Computed values

rhombohedral Re3MoS4Te4 (R3m, #160)
functional: r²SCAN
average DOS within approximately ±0.4 eV of the Fermi level: 0.302 states/eV per atom

cubic RhCo7 (Fm-3m, #225), (001) biaxial strain, ε = +3%
functional: GGA-PBEsol
E_strain: 15.17 meV/atom
mean in-plane stress σ∥ (positive = tensile): 6.702 GPa

rhombohedral Y4Zn3Ga (R-3m, #166), +2.4% uniaxial deformation along [1-100]
functional: DFT-LDA
average DOS within approximately ±0.2 eV of the Fermi level: 0.966 states/eV per atom

triclinic B5P2AsSb2 (P1, #1), P1-ordered, unlike-pair fraction 67%
functional: r²SCAN
relative energy vs. C2 ordering: 0.941 meV/atom

hexagonal SrAuP (P-6m2, #187)
functional: r2SCAN-L
average DOS within approximately ±0.2 eV of the Fermi level: 0.145 states/eV per atom

monoclinic ordered NbTe1.75Se0.25 (Cm, #8)
functional: rev-vdW-DF2
mean atomic volume: 26.3 A^3/atom

alpha-NiMoO4, (001) plane strained biaxially by +2.4%, remaining dimensions unchanged
functional: GGA-PBEsol
largest local spin magnetic moment μ_spin: 1.540 μB
E_strain: 12.87 meV/atom
mean in-plane stress σ∥ (positive = tensile): 6.738 GPa
experimental value: unstrained NiMoO4 (C2/m): ordered moment 1.62 μB (for Ni, 1.5 K, neutron powder diffraction)

hexagonal HfAuGa (P-62m, #189)
functional: GGA-PBEsol
formation energy: -0.48 eV per atom

monoclinic Zr2Ti2CrN5 (Cm, #8), UUD spin structure
functional: r2SCAN-L
calculated Eg: 0.00 eV

tetragonal Sn3Zn3Se5Te (P4mm, #99)
functional: r²SCAN
formation energy: -0.38 eV per atom

monoclinic ordered Sn0.5Si0.5Sb0.25P0.25As0.5 (C2, #5)
functional: AM05
remark: doubtful: it includes the strain energy of another functional's geometry
formation energy: 0.11 eV per atom

monoclinic Ba2Ir2Al7Cd (P2/m, #10)
functional: r²SCAN
average DOS within approximately ±0.4 eV of the Fermi level: 0.402 states/eV per atom